crystal & symmetry & method & remark & net spin moment [Bohr magnetons per atom] & experiment \\
\hline
A15 Nb₃Pb & - & DFT (LDA) & - & 0.00 & - \\
FeB-type MnB & Pnma, orthorhombic & DFT-PBEsol & - & 0.87 & saturation moment per atom = 0.96 μB (extrapolated to 0 K) \\
Ti3SiC2 & P63/mmc & r²SCAN+D3 & - & 0.00 & - \\
TaNi₃ & P2₁/m, monoclinic & r²SCAN0 & - & 0.00 & - \\
Mn7SiO12 & I41/acd & optB86b-vdW & - & 0.00 & - \\
C15 LaRh₂ & Fd3̄m, cubic & revPBE & - & 0.00 & - \\
orthorhombic YFeO₃ & - & r²SCAN+U & in its own antiferromagnetic order & 0.00 & - \\
Th₂S₃ & Pnma, orthorhombic & optB88-vdW & - & 0.00 & - \\
Cs-I & - & optB88-vdW & - & 0.00 & - \\
epsilon-FeSi & - & BLYP & - & 0.00 & FeSi (phase not stated): saturation moment per atom = 0.1 μB (5 K, disordered alloy, per Fe atom, magnetisation measurements) \\
SrMn₂As₂ & P3̄m1, trigonal & SCAN & in its own antiferromagnetic order & 0.00 & - \\
NaFeO2 & Pna21 & PBE+U & in its own antiferromagnetic order & 0.00 & NaFeO2 (R-3m): saturation moment per atom = 1.25 μB (in a saturating field, pulsed-field magnetization to 25 T) \\
Ni₂MnGa & Fm3̄m, cubic & PBE0 & - & 1.50 & saturation moment per atom = 1.04 μB (L21, spontaneous magnetisation at 4.2 or 5 K) \\
B2 ZrCo & Pm-3m & DFT-r2SCAN & - & 0.49 & - \\
Ti₅Ge₃ & P6₃/mcm, hexagonal & PBE+D3 & - & 0.00 & - \\
CoPS₃ & C2/m, monoclinic & optB88-vdW & in its own antiferromagnetic order & 0.00 & - \\
Mn₃B₄ & Immm, orthorhombic & vdW-DF-cx & - & 0.29 & - \\
BaCoF₄ & Cmc2₁, orthorhombic & DFT (LDA) & in its own antiferromagnetic order & 0.00 & - \\
Ti₂AlC MAX phase & P6₃/mmc, hexagonal & MS2 & - & 0.00 & - \\
EuCdGeS₄ & Ama2, orthorhombic & B3LYP & in its own antiferromagnetic order & 0.00 & - \\
OsO2 & P42/mnm & DFT-PBE & - & 0.00 & - \\
Na₂IrO₃ & C2/m, monoclinic & RPBE & in its own antiferromagnetic order & 0.00 & - \\
pyrite-type RhSe₂ & Pa3̄, cubic & DFT-PBE & - & 0.00 & - \\
cubic GaV₄Se₈ & - & PBE+D3 & - & 0.38 & GaV4Se8 (rhombohedral distorted lacunar spinel, R3m): saturation moment per atom = 0.06538 μB (1.8 K, SQUID magnetometry) \\